RhIr3O8 (space group #10) was studied in MACE-MPA-0 (machine-learned potential) (remark: without LO-TO splitting), where its highest-frequency Γ mode without LO–TO splitting equals 647 cm^-1.
Within Tersoff (force field), 3C-silicon carbide (space group #216) ((001) plane strained biaxially by +2%) (remark: without LO-TO splitting) is found to have a highest-frequency Γ mode without LO–TO splitting of 962 cm^-1. Measurements on unstrained SiC (3C (zinc blende), F-43m) find a highest zone-centre phonon of 797.5 cm⁻¹ (292 K, FTIR reflectance).
Within SevenNet-l3i5 (machine-learned potential), Co3Cu3Sn2 (space group #38) (remark: without LO-TO splitting) is found to have a highest-frequency Γ mode without LO–TO splitting of 215 cm^-1.
Within MACE-MPA-0 (machine-learned potential), Mg3SSe2 (space group I-4m2) (remark: without LO-TO splitting) is found to have a highest-frequency Γ mode without LO–TO splitting of 320 cm^-1.
B1 zirconium carbide was studied in PBE (remark: without LO-TO splitting), where its highest-frequency Γ mode without LO–TO splitting equals 419 cm^-1. When it is measured, the zone-centre TO phonon is 13 THz (zone-centre optical mode, TO and LO not distinguished).
Within PET-MAD-S 1.6 (machine-learned potential), La2NP (space group #166) (remark: without LO-TO splitting) is found to have a highest-frequency Γ mode without LO–TO splitting of 347 cm^-1.
Within PBE, HfPd2 (space group I4/mmm) (+1.6% biaxial strain in the (001) plane) (remark: without LO-TO splitting) is found to have a highest-frequency Γ mode without LO–TO splitting of 186 cm^-1.
LuN (space group Fm-3m) was studied in PBEsol (remark: without LO-TO splitting), where its highest-frequency Γ mode without LO–TO splitting equals 220 cm^-1. Measurements on LuN (Fm-3m) find a highest zone-centre phonon of 273 cm⁻¹ (film, far-infrared FTIR).